First-principles data

- Ga3AlP4 [P-4m2]: DFT (PBEsol) (remark: without LO-TO splitting) top optical phonon 451 cm⁻¹
- Pt5IrGe2Si [Amm2]: SevenNet-0 (machine-learned potential) (remark: doubtful: it relaxed to a cell whose proportions differ from the given one's by over 8%; without LO-TO splitting) top optical phonon 333 cm⁻¹
- CdI2-type SiS2 [P-3m1], +0.5% uniaxial strain along [11-20]: PET-OMat-S+D3(BJ) (machine-learned potential) (remark: without LO-TO splitting) top optical phonon 571 cm⁻¹ [experiment: unstrained SiS2 (bulk chain structure of edge-sharing tetrahedra, Ibam): highest zone-centre phonon = 630 cm⁻¹ (Raman)]
- HfZr2SiC4 [P3m1], under biaxial strain of +0.75% in the (11-20) plane: DFT (PBEsol) (remark: without LO-TO splitting) top optical phonon 740 cm⁻¹
- Ti3Cr2 [R-3m], lattice fixed to that of Ti3Mo2: HISS (remark: without LO-TO splitting) top optical phonon 310 cm⁻¹
- MgLaAg2 [R-3m]: PET-OMAD-S (machine-learned potential) (remark: without LO-TO splitting) top optical phonon 223 cm⁻¹
- gallium vanadate [P2/c], lattice fixed to that of GaTaO4: r2SCAN meta-GGA (remark: without LO-TO splitting) top optical phonon 755 cm⁻¹
- TiO [P-62m], +4.5% biaxial strain in the (0001) plane: HSE12 (remark: without LO-TO splitting) top optical phonon 549 cm⁻¹
- Be2Hg2STe3 [Pmm2]: DFT (PBEsol) (remark: without LO-TO splitting) top optical phonon 485 cm⁻¹
- NbTi3C2N2 [I4/mmm]: PET-OMAD-S (machine-learned potential) (remark: without LO-TO splitting) top optical phonon 671 cm⁻¹
- ScRh2NiB [P4/mmm], +3% biaxial strain in the (110) plane: MACE-MPA-0 (machine-learned potential) (remark: without LO-TO splitting) top optical phonon 526 cm⁻¹
- CsAg2F3 [Immm]: DFT (PBEsol) (remark: without LO-TO splitting) top optical phonon 304 cm⁻¹